Simulation summary

Within MACE-MPA-0+D3(BJ) (machine-learned potential), CdMg$_{2}$ZnO$_{4}$ (#38) is found to have a ΔE$_{f}$ of -2.05 eV atom⁻¹. Within MACE-MPA-0 (machine-learned potential), Pt$_{4}$Al$_{3}$Ge (#146) is found to have a ΔE$_{f}$ of -0.84 eV atom⁻¹. Within DFT-PBE, PdPt$_{3}$Ge$_{2}$Si$_{2}$ (#6) is found to have a ΔE$_{f}$ of -0.53 eV atom⁻¹. Within WC, CdInAlO4 (R3m) (remark: doubtful: it includes the strain energy of another functional's geometry) is found to have a ΔE$_{f}$ of -1.93 eV atom⁻¹. In$_{4}$AsN$_{3}$ (#215) was studied in PET-MAD-S 1.6 (machine-learned potential), where its ΔE$_{f}$ equals -0.01 eV atom⁻¹. Within LAK, Ba$_{2}$MnCoO$_{6}$ (#164) (remark: doubtful: it includes the strain energy of another functional's geometry) is found to have a ΔE$_{f}$ of -2.34 eV atom⁻¹. TiSnTaS6 (R3) was studied in r²SCAN+D3(BJ), where its ΔE$_{f}$ equals -1.09 eV atom⁻¹. Bi$_{4}$AsTe$_{3}$SeBr (#8) was studied in PBE+D3(BJ), where its ΔE$_{f}$ equals -0.25 eV atom⁻¹. CoNiRu (#44) was studied in DFT (LDA) (remark: doubtful: it includes the strain energy of another functional's geometry), where its ΔE$_{f}$ equals 0.09 eV atom⁻¹. In$_{2}$Ga$_{2}$PAs$_{2}$Sb (#6) was studied in DFT-PBEsol, where its ΔE$_{f}$ equals -0.17 eV atom⁻¹. Within DFT (r2SCAN), Si$_{3}$As$_{4}$ (#159) is found to have a ΔE$_{f}$ of 0.07 eV atom⁻¹. KCO$_{2}$ (#55) was studied in DFT-PBEsol (remark: doubtful: it includes the strain energy of another functional's geometry), where its ΔE$_{f}$ equals -1.62 eV atom⁻¹. Measurements on KCO2 (Pbam) find a formation enthalpy of -1347 kJ/mol for K2C2O4 (powder, 298.15 K, solution calorimetry).